First-principles data

With hybrid DFT (HSE06), we obtain for a Pb atom occupying a Ca lattice site (PbCa) in NbBiCa$_{2}$O$_{6}$ (No. 38) (1 in 8) a calculated largest E$_{g}$ near the Fermi energy of 4.173 eV and a calculated HOMO-LUMO energy gap ΔE$_{HL}$ of 4.173 eV. Calculations on Al substituting for Si in orthorhombic MgSiN2 (Pna21) (12.5% Al) with HSE03 (remark: doubtful: the moment doesn't fit the electron count, so bands are partly filled on this k-mesh) yield a calculated largest E$_{g}$ near the Fermi energy of 4.914 eV, a calculated HOMO-LUMO energy gap ΔE$_{HL}$ of 0.000 eV, a total magnetic moment per cell of 0.501 Bohr magnetons and a largest local spin magnetic moment μ$_{spin}$ of 0.067 Bohr magnetons. As measured, undoped MgSiN2 (Pna21) has a band gap of 5.6 eV (X-ray emission and absorption). With HSE06@PBE, we obtain for AlGa$_{3}$O$_{6}$ (No. 8) a calculated largest E$_{g}$ near the Fermi energy of 4.502 eV and a calculated HOMO-LUMO energy gap ΔE$_{HL}$ of 4.502 eV. Experiment gives Al0.5Ga1.5O3 (alloy, monoclinic beta, C2/m) a band gap of 5.15 eV (film, XPS energy loss onset). Calculations on a Sc atom occupying a Ca lattice site (ScCa) in CaFCl (No. 194) (1 in 8) with DFT-PBEsol yield a calculated largest E$_{g}$ near the Fermi energy of 4.883 eV and a calculated HOMO-LUMO energy gap ΔE$_{HL}$ of 0.238 eV. Calculations on Li2TaNbO6 (R3) with DFT-PBE yield a calculated largest E$_{g}$ near the Fermi energy of 4.101 eV and a calculated HOMO-LUMO energy gap ΔE$_{HL}$ of 4.101 eV. Calculations on Sn3Ge4SeTe6 (Cm) with AM05 yield a calculated largest E$_{g}$ near the Fermi energy of 0.381 eV and a calculated HOMO-LUMO energy gap ΔE$_{HL}$ of 0.381 eV. Calculations on Li$_{3}$K$_{3}$PAs (No. 160) with hybrid DFT (HSE06) yield a calculated largest E$_{g}$ near the Fermi energy of 1.834 eV and a calculated HOMO-LUMO energy gap ΔE$_{HL}$ of 1.834 eV. With HSE06@PBE, we obtain for Zn substituting for Cd in CdSnO3 (C2/m) (1 in 6) a calculated largest E$_{g}$ near the Fermi energy of 2.305 eV and a calculated HOMO-LUMO energy gap ΔE$_{HL}$ of 2.305 eV. Experiment gives undoped CdSnO3 (perovskite) a band gap of 3.0 eV. Calculations on HfZrO4 (P-4m2) with hybrid DFT (HSE06) yield a calculated largest E$_{g}$ near the Fermi energy of 5.936 eV and a calculated HOMO-LUMO energy gap ΔE$_{HL}$ of 5.936 eV. Calculations on a neutral vacant Ga site (VGa) in GaCsS$_{2}$-mC16 (32-atom cell) with HSE06@PBE yield a calculated largest E$_{g}$ near the Fermi energy of 2.801 eV, a calculated HOMO-LUMO energy gap ΔE$_{HL}$ of 0.610 eV and a largest local spin magnetic moment μ$_{spin}$ of 0.201 Bohr magnetons. With PBE+D3(BJ), we obtain for a neutral S-on-Se antisite defect (SSe) (site 2 of 2) in SnSSe (No. 156) (24-atom cell) a calculated largest E$_{g}$ near the Fermi energy of 0.450 eV and a calculated HOMO-LUMO energy gap ΔE$_{HL}$ of 0.450 eV. In the lab, SnSSe (alloy, P-3m1) shows a band gap of 1.59 eV (nanostructure, diffuse reflectance). Calculations on a neutral vacant Pb site (VPb) in TiZrPb$_{2}$O$_{6}$ (No. 6) (30-atom cell) with HSEsol (remark: doubtful) yield a calculated largest E$_{g}$ near the Fermi energy of 2.058 eV.